Computed values

formula	symmetry	theory	remark	average volume per atom [A^3/atom]	expt.
orthorhombic AuScBaTe₃	#63	DFT (r2SCAN)	-	30.7	-
rock-salt tantalum carbide	#225	DFT (r2SCAN)	-	11.1	volume 11.04 Å³/atom (diffraction)
Cd2Sn2PAs3	C2	DFT (r2SCAN)	-	27.6	-
Ta4NbGe	Amm2	PET-OMat-S (machine-learned potential)	-	17.7	-
monoclinic Be₂Hg₅Cd₃S₂Te₈	#6	PET-OMAD-S (machine-learned potential)	-	30.0	-
Sr4SiGeF16	C2/m	DFT (r2SCAN)	-	14.5	-
LiMgAs	F-43m	hybrid DFT (HSE06)	-	19.5	-
ScCuSnSe2Te	Cmcm	PET-OMat-S (machine-learned potential)	-	24.3	-
monoclinic MoNb₂HfC₄	#12	DFT-PBEsol	-	11.0	-
LaSnSbO6	P312	DFT (r2SCAN)	-	14.3	-
tetragonal Ga₂PAs	#123	DFT-PBEsol	-	17.6	-
cubic OsRb₂F₆	#225	DFT-PBEsol	-	17.8	-
trigonal Mo₂Ti	#164	DFT (r2SCAN)	-	15.7	-
monoclinic V₅TaC₆	#12	DFT-PBEsol	-	9.1	-
monoclinic FeLaSi₂	#11	DFT (r2SCAN)	-	17.8	-
tetragonal InFeHf₂	#123	DFT (r2SCAN)	-	18.5	-
Ga2Al3P4As	Imm2	hybrid DFT (HSE06)	-	20.8	-
Cd4SeS2Te	Cm	DFT-PBEsol	-	27.8	-
monoclinic SnBa₂P₂	#14	PET-MAD-S 1.6 (machine-learned potential)	-	32.0	-
AgRh3NiPt4	Fmm2	PET-OMat-S (machine-learned potential)	-	14.8	-
tetragonal AlGa₂Ta	#139	PET-OMAD-S (machine-learned potential)	-	15.3	-
orthorhombic CdZn₃Se₄	#38	PET-MAD-S 1.6 (machine-learned potential)	-	25.4	-
SrCaMg2Ag4	Pmm2	PET-OMat-S (machine-learned potential)	-	25.0	-
Co6Ga4SnGe3	C2	DFT (r2SCAN)	-	13.3	-
monoclinic Al₅InSb₂As₄	#6	DFT (r2SCAN)	-	25.9	-
tetragonal TaSr₂O₄	#139	DFT-PBEsol	-	14.3	-
monoclinic FeCaBaN₂	#12	DFT (r2SCAN)	not the ground state	19.7	-
Ga4PSb3	Cm	DFT-PBEsol	-	26.4	-
rhombohedral Sn₆B₃O₉BrCl₂	#146	DFT (r2SCAN)	-	18.6	-
monoclinic Cu₃Pd₂Y₂	#12	PET-OMat-S (machine-learned potential)	-	17.8	-
triclinic Cu₆Ir	#2	DFT (r2SCAN)	-	12.0	-
BiAlO3	Pcca	DFT-PBEsol	-	13.2	-